How well do first-principles methods describe AlB2-type ZrB2 (P6/mmm)?

### Lattice constant c
| source | value | notes |
|---|---|---|
| RPBE | 3.56 Å | calculated |
| r2SCAN | 3.552 Å | calculated |
| r2SCAN+D4 | 3.534 Å | calculated |
| PBEsol | 3.508 Å | calculated |
| rVV10 | 3.57 Å | calculated |
| LAK | 3.576 Å | calculated |
| r2SCAN0 | 3.53 Å | calculated |
| HSE06 | 3.518 Å | calculated |
| MS2 | 3.556 Å | calculated |
| HSE06+D3 | 3.483 Å | calculated |
| PBE | 3.543 Å | calculated |
| HSEsol | 3.503 Å | calculated |
| LDA | 3.48 Å | calculated |
| PBE0 | 3.522 Å | calculated |
| lab | 3.523 Å | hexagonal |

### C66
| source | value | notes |
|---|---|---|
| vdW-DF2 | 222 GPa | calculated |
| r2SCAN+D3 | 269 GPa | calculated |
| HSE06 | 276 GPa | calculated |
| optB86b-vdW | 252 GPa | calculated |
| LAK | 265 GPa | calculated |
| BEEF-vdW | 254 GPa | calculated |
| r2SCAN | 260 GPa | calculated |
| PBE | 252 GPa | calculated |
| r2SCAN0 | 286 GPa | calculated |
| revTPSS | 266 GPa | calculated |
| LDA | 271 GPa | calculated |
| PBE0 | 282 GPa | calculated |
| PBEsol | 264 GPa | calculated |
| HSEsol | 284 GPa | calculated |
| lab | 255.4 GPa | single crystal, 300 K, rectangular parallelepiped resonance |

### Density
| source | value | notes |
|---|---|---|
| r2SCAN | 6.071 g/cm³ | calculated |
| LDA | 6.32 g/cm³ | calculated |
| r2SCAN+rVV10 | 6.1 g/cm³ | calculated |
| PBEsol | 6.199 g/cm³ | calculated |
| PBE | 6.071 g/cm³ | calculated |
| lab | 6.12 g/cm³ | hexagonal |
| lab | 6.11 g/cm³ | - |

### C13
| source | value | notes |
|---|---|---|
| HSE06 | 120.9 GPa | calculated |
| PET-OMAD-S (machine-learned potential) | 129.3 GPa | calculated |
| r2SCAN+D4 | 123 GPa | calculated |
| r2SCAN | 121.4 GPa | calculated |
| revPBE | 117 GPa | calculated |
| PBE+D3 | 129 GPa | calculated |
| LDA | 137.4 GPa | calculated |
| PBE | 120.6 GPa | calculated |
| vdW-DF3-opt2 | 128 GPa | calculated |
| vdW-DF2 | 112 GPa | calculated |
| PBE0 | 120 GPa | calculated |
| MS2 | 126 GPa | calculated |
| PBEsol | 129.5 GPa | calculated |
| PET-OMat-S (machine-learned potential) | 123.9 GPa | calculated |
| lab | 120.5 GPa | single crystal, 300 K |

### C11
| source | value | notes |
|---|---|---|
| PBE | 562 GPa | calculated |
| PBEsol | 586 GPa | calculated |
| PBE0 | 617 GPa | calculated |
| HSE06 | 604.4 GPa | calculated |
| r2SCAN+D4 | 588 GPa | calculated |
| revPBE | 549 GPa | calculated |
| MS2 | 597 GPa | calculated |
| SCAN | 581 GPa | calculated |
| BEEF-vdW | 565 GPa | calculated |
| r2SCAN | 577.7 GPa | calculated |
| revTPSS | 587 GPa | calculated |
| HSEsol | 624 GPa | calculated |
| vdW-DF2 | 506 GPa | calculated |
| LDA | 605.1 GPa | calculated |
| lab | 568 GPa | hexagonal |
| lab | 567.8 GPa | single crystal, 300 K |

### Formation energy
| source | value | notes |
|---|---|---|
| LDA | -1.102 eV/atom | calculated |
| rev-vdW-DF2 | -1.051 eV/atom | calculated |
| vdW-DF2 | -0.832 eV/atom | calculated |
| HSEsol | -1.151 eV/atom | calculated |
| RPA@r2SCAN | -1.063 eV/atom | calculated |
| HSE06 | -1.115 eV/atom | calculated |
| PBE0 | -1.117 eV/atom | calculated |
| r2SCAN | -1.067 eV/atom | calculated |
| PBEsol | -1.083 eV/atom | calculated |
| BEEF-vdW, with its ensemble's spread | -1.021 eV/atom | calculated |
| SevenNet-0 (machine-learned potential) | -0.978 eV/atom | calculated |
| PBE | -1.019 eV/atom | calculated |
| PBE+D3 | -1.095 eV/atom | calculated |
| r2SCAN+D4 | -1.097 eV/atom | calculated |
| lab | -322.6 kJ/mol, or -1.115 eV/atom | formation enthalpy, C32, 298 K |
| lab | -78 kcal/mol, or -1.13 eV/atom | formation enthalpy, hexagonal |